Simulation summary

Crystal & Space group & observed & Method & Calculated band gap [eV] \\
\hline
orthorhombic CrVO4 & Cmcm & band gap 2.62 eV (orthorhombic CrVO4-type (phase III), powder, 300 K, optical absorption) & HSE & 3.71 \\
MgTeO4 & P2/c, no. 13 & - & HSE & 3.79 \\
Sn2O(CN2) & Pccn, no. 56 & - & HSE & 1.75 \\
Li3BiBr6 & C2/m, no. 12 & - & HSE & 3.93 \\
Mg8AlSb7F40 & P1, no. 1 & - & r²SCAN & 4.75 \\
In2V2O7 & P-1, no. 2 & - & r2SCAN+U & 0.40 \\
BeSnAsP & Cc, no. 9 & - & HSE & 1.38 \\
Cu16Mg7TiSn8Te32 & I-42m, no. 121 & - & HSE & 0.85 \\